DFT results

natrotantite (Ta4Na2O11), structure from r2SCAN relaxation / HSE06 hybrid DFT / calculated direct gap Eg^dir 5.18 eV; vs measured: smallest direct gap = 4.5 eV (powder, UV-vis diffuse reflectance)
olivine-type Mg2GeSe4 / revPBE+D3 / calculated direct gap Eg^dir 1.52 eV; vs measured: band gap = 2.02 eV (orthorhombic, single crystal)
rock-salt calcia, structure from r2SCAN relaxation / LC-ωPBE / calculated direct gap Eg^dir 11.34 eV; vs measured: smallest direct gap = 6.88 eV (NaCl structure, 2 K, at X)
beta-BiKSe2, lattice parameters and atomic positions from r2SCAN+rVV10 / G0W0 from r2SCAN, plus r2SCAN's shift by spin-orbit coupling / calculated direct gap Eg^dir 1.74 eV; vs measured: BiKSe2 (alloy, Fm-3m): band gap = 0.84 eV (diffuse reflectance)